Computed values

formula	symmetry	system	measured	method	remark	maximum zone-center phonon frequency (no LO-TO splitting) [1/cm]
ScAu$_{2}$	I4/mmm	-	-	PET-OMAD-S (machine-learned potential)	without LO-TO splitting	222
hexagonal close-packed Lu	-	[0001] axis strained uniaxially by +1%	-	PBEsol	without LO-TO splitting	122
MgO	Fm$\bar{3}$m	P = 1.5 GPa	MgO (rocksalt, Fm-3m) at ambient pressure: highest zone-centre phonon = 396 cm⁻¹ (single crystal, 300 K, infrared spectroscopic ellipsometry)	PBEsol	without LO-TO splitting	395
CaC6	Pm-3m	-	CaC6 (rhombohedral stage-1 intercalation compound, R-3m): highest zone-centre phonon = 1508 cm⁻¹ (5 K, polarized Raman)	MACE-MPA-0 (machine-learned potential)	without LO-TO splitting	1318
ordered Hf$_{0.5}$Zr$_{0.5}$B	P4/mmm	-	-	PBEsol	without LO-TO splitting	557
L11 PtCu	-	-	-	MEAM (force field)	without LO-TO splitting	170
ordered AlAs$_{0.75}$Sb$_{0.25}$	I$\bar{4}$2m	-	-	PET-OMAD-S (machine-learned potential)	without LO-TO splitting	361
GeSnSSe	R3m	-	-	PBEsol	without LO-TO splitting	205
vacancy-ordered double perovskite Cs$_{2}$TeCl$_{6}$	-	-	highest zone-centre phonon = 286 cm⁻¹ (powder, Raman)	PBEsol	without LO-TO splitting	277
InZnSb	P4/nmm	-	-	PBEsol	without LO-TO splitting	170
AlB2-type NbB$_{2}$	-	[11$\bar{2}$0] axis strained uniaxially by -1%	-	PBEsol	without LO-TO splitting	833
Pt$_{2}$CuAl	I$\bar{4}$m2	-	-	SevenNet-l3i5 (machine-learned potential)	without LO-TO splitting	229
PbSnSe$_{2}$	R$\bar{3}$m	-	-	PET-OMAD-S (machine-learned potential)	without LO-TO splitting	137
Ni4GeSi3	R3	-	-	PET-OMAD-S (machine-learned potential)	without LO-TO splitting	369
Ag$_{2}$Ga$_{3}$	P$\bar{3}$m1	-	-	r2SCAN	without LO-TO splitting	163
BaPt$_{2}$	Fd$\bar{3}$m	-	-	PBEsol	without LO-TO splitting	176